Calculations on B2 LaMg (Pm3̄m) (compare: elements) with PBEsol yield a volume V from the PBE functional revised for solids (PBEsol) of 29.88 A^3/atom and an E_form at the PBEsol level of -0.092 eV per atom. As measured, LaMg (Pm-3m) has a volume of 31.17 Å³/atom (diffraction) and a formation enthalpy of -24.3 kJ/mol (298 K).